DFT results

TiMo<sub>7</sub> (P4/mmm), neutral vacancy on the Mo sublattice (site 4 of 4), 32 atoms/cell
functional: SG4
density of states within about 0.4 eV of the Fermi level: 0.691 states/eV per atom

V<sub>8</sub>Mo (I4/mmm), (100) face, 17.9 Å thin film
functional: HISS
density of states within about 0.2 eV of the Fermi level: 0.906 states/eV per atom

Ca<sub>2</sub>Ir<sub>2</sub>Ni (Immm)
functional: PBEsol
density of states within about 0.2 eV of the Fermi level: 0.566 states/eV per atom

GaAl<sub>7</sub>N<sub>8</sub> (Fmm2), neutral vacancy on the Al sublattice (site 3 of 4), 48 atoms/cell
functional: r2SCAN
remark: doubtful: the moment doesn't fit the electron count, so bands are partly filled on this k-mesh
net spin moment of the cell: 0.871 μB
largest spin moment on one atom: 0.366 μB

Hf2PtNiSi2 (R3m)
functional: PBEsol
elastic constant C33: 288.6 GPa
elastic constant C44: 76.71 GPa
Poisson's ratio (Hill average): 0.300
longitudinal speed of sound in a polycrystal: 5.018 km/s
transverse speed of sound in a polycrystal: 2.683 km/s
elastic Debye temperature: 346.5 K

Ga2Mg3Bi3 (Fmmm)
functional: LDA
remark: doubtful: it includes the strain energy of another functional's geometry
energy of mixing from GaBi3 and GaMg3 in the Pm-3m structure: -77.27 meV/atom

La2CN3Cl (Cmmm), Te substituting for Cl, 1 in 4
functional: HSE06
remark: doubtful: the cells may be in different spin or electronic states, so their differences needn't come from the stated change
computed widest gap near the Fermi level: 2.165 eV
computed gap between filled and empty levels: 0.105 eV

Sr2Ca (I4/mmm), (110) surface, 8.7 Å film
functional: HSE12
computed band gap: 0.00 eV

wurtzite gallium phosphide
functional: r2SCAN
lattice constant a: 3.842 Å
lattice constant c: 6.337 Å
experimental value: GaP (P63mc): a = 3.839, c = 6.34 Å (nanostructure, powder X-ray diffraction)

Sr<sub>2</sub>GaSbP (P2<sub>1</sub>/m), (010) face, 4.4 Å thin film
functional: HSE06
electron affinity: 3.30 eV

RbCaCl3 (P4/mbm), (100) surface, 3.7 Å film
functional: HSE06
computed smallest direct gap: 5.567 eV

Zr<sub>4</sub>In<sub>2</sub>N (I4<sub>1</sub>/amd), Ta incorporated on the Zr sublattice (14-fold site), site fraction 1/16
functional: r2SCAN+SOC
density of states within about 0.4 eV of the Fermi level: 0.559 states/eV per atom

Ti<sub>2</sub>V<sub>2</sub>Ir (I4/mmm), (101) face, 11.9 Å thin film
functional: r2SCAN
computed band gap: 0.00 eV

Si3C (P-3m1), neutral C-on-Si antisite (next to 3 C), 32-atom cell
functional: PBEsol+D3(BJ)
density of states within about 0.4 eV of the Fermi level: 0.190 states/eV per atom

Ir<sub>2</sub>B<sub>3</sub> (P6<sub>3</sub>/mmc), neutral vacancy on the B sublattice (6-fold site), 70-atom simulation cell, Ir-rich chemical potentials
functional: PBEsol
formation energy: -0.34 eV

Ir8Cu (I4/mmm), (110) surface, 11.4 Å film
functional: OFR2
work function: 5.55 eV

Cu2Sb-type manganese aluminum germanide
functional: SOGGA
density of states within about 0.4 eV of the Fermi level: 0.558 states/eV per atom
spin polarisation near the Fermi level: -37.09 %
largest spin moment on one atom: 1.813 μB
experimental value: ordered moment = 1.4 μB (powder, for Mn, neutron diffraction)

NaLiH<sub>2</sub>S<sub>2</sub> (C2), neutral Li-on-Na antisite defect, relative to the pure elements, supercell of 24 atoms
functional: r2SCAN
formation energy: -0.03 eV

AuAg<sub>5</sub>In<sub>2</sub> (Pbam), neutral In-on-Ag antisite defect (site 2 of 3), relative to the pure elements, supercell of 32 atoms
functional: LDA
remark: doubtful: it includes the strain energy of another functional's geometry
formation energy: 0.04 eV

HfSnPtSe<sub>6</sub> (Cm), two-dimensional (2D) nanosheet, 1 layer thick
functional: LDA
ionization energy: 5.80 eV

Pb<sub>5</sub>SSe<sub>4</sub> (I4/m), (110) face, 13.6 Å thin film
functional: HSE06
remark: doubtful: it includes the strain energy of another functional's geometry
surface energy: 0.24 J/m2

Ca<sub>2</sub>Ni (Pnma), (010) face, 7.9 Å thin film
functional: OFR2
work function: 2.78 eV

strontium metatantalate (P-31m), (10-11) face, 10.4 Å thin film
functional: r2SCAN
surface energy: 0.77 J/m2

Pt<sub>4</sub>S<sub>4</sub>Se<sub>3</sub>Te (Pm)
functional: HSE06+D3(BJ)
density of states within about 0.4 eV of the Fermi level: 0.086 states/eV per atom